Simulation summary

| Compound | Symmetry | Case | experimental value | Functional | Remark | Result |
|---|---|---|---|---|---|---|
| V2ZrHfO8 | Pm, #6 | - | - | PET-OMat-S (machine-learned potential) | - | Hill-averaged shear modulus GH 22.37 GPa; modulus of elasticity (Hill average) 60.17 GPa; Poisson's ratio (Voigt–Reuss–Hill average) 0.345; longitudinal sound velocity vl (polycrystalline) 5.053 km/s; shear sound speed (polycrystalline) 2.460 km/s; Debye temperature from elastic wave velocities 310.0 K |
| NbInC2 | P63mc, #186 | - | - | GGA-PBE | - | electron effective mass 0.51 m_0 |
| GaInAs2 | P3m1, #156 | - | Ga0.5In0.5As (alloy): band gap = 0.8 eV (polycrystal, 100 K, direct, n = 5e16 to 2.5e18 cm-3, photoconductivity) | r²SCANh | - | calculated band gap 0.53 eV |
| GaIn2P3 | P3m1, #156 | - | - | GGA-PBE | - | electron effective mass 0.05 m_0 |
| FeCo | C2/c, #15 | - | - | TPSS | doubtful: it includes the strain energy of another functional's geometry | energy per atom referenced to the P21/m atomic arrangement -30.48 meV/atom |
| SnSiGe2 | R3m, #160 | - | - | revTPSS | - | density of states within about 0.2 eV of the Fermi energy 0.049 states/eV per atom |
| Sn5Li13 | P-3m1, #164 | at 3 GPa | Sn5Li13 (P-3m1) at ambient pressure: volume = 18.20 Å³/atom (diffraction) | GGA-PBEsol | - | volume 16.1 Å³ per atom |
| Ga2InAs3 | I-4m2, #119 | - | - | GFN1-xTB (tight binding) | - | volume 24.5 Å³ per atom |
| Co3NiC2 | Pm | +1.2% biaxial strain in the (001) plane | - | GGA-PBEsol | - | density of states within about 0.2 eV of the Fermi energy 0.623 states/eV per atom; strain energy 2.590 meV/atom; average in-plane stress (tensile positive) 3.837 GPa |
| Hf2K2O5 | Pnna, #52 | -2.25% biaxial strain in the (001) plane | - | GGA-PBEsol | - | maximum distance from K to its first-shell neighbors 2.674 angstrom; strain perpendicular to the (001) plane 2.473 % |
| Fe4GeSi3 | R3 | - | - | GGA-PBEsol | - | lattice parameter a 6.299 angstrom; lattice parameter c 7.781 angstrom; mass density 7.085 g/cm3; mean NN distance 2.290 angstrom |
| tetragonal copper mercury iodide | - | +1.2% uniaxial strain along [110] | unstrained Cu2HgI4 (tetragonal (red), I-42m): density = 6.116 g/cm³; unstrained Cu2HgI4 (β, I-42m): a = 6.078, c = 12.254 Å | GGA-PBE | - | lattice parameter a 6.195 angstrom; lattice parameter c 12.83 angstrom; mass density 5.635 g/cm3; mean NN distance 2.675 angstrom; shortest Cu–X distance (X in the first shell) 2.637 angstrom; maximum distance from Cu to its first-shell neighbors 2.642 angstrom |
| Ga4P2AsSb | Amm2 | +3% uniaxial strain along [100] | - | GGA-PBE | - | volume 24.1 Å³ per atom |
| Bi4S3Te3 | - | 2D sheet, +2.4% biaxial strain in its plane | - | GGA-PBEsol | doubtful | harmonic mean of the directional hole effective masses 0.495 m_0 |
| L12 Pd3Mn | Pm-3m, #221 | - | Pd3Mn (phase not stated): ordered moment = 4 μB (for Mn, neutron diffraction) | GGA-PBE | - | density of states within about 0.2 eV of the Fermi energy 0.969 states/eV per atom; average vF 3.249 10⁵ m/s; spin polarization near EF -13.21 %; largest local magnetic moment (spin contribution) 3.838 Bohr magnetons |
| HgZn3Te4 | P3m1 | -1.5% biaxial strain in the (11-20) plane | - | r²SCAN | - | lattice parameter a 4.353 angstrom; lattice parameter c 14.29 angstrom; mass density 6.334 g/cm3; mean NN distance 2.650 angstrom; shortest Zn–X distance (X in the first shell) 2.619 angstrom; maximum distance from Zn to its first-shell neighbors 2.676 angstrom |